face-centered cubic Au | PBEsol | mean atomic volume: 17.0 Å³/atom [expt.: volume = 16.96 Å³/atom (diffraction)]